Computed values

DFT (PBE) predicts that the (110) surface of zinc-blende ZnS in F-43m (9.6 Å film) has a conduction band minimum below the vacuum level of 3.72 eV. When it is measured, the electron affinity is 3.8 eV ((110) face, photoemission ionisation energy minus band gap).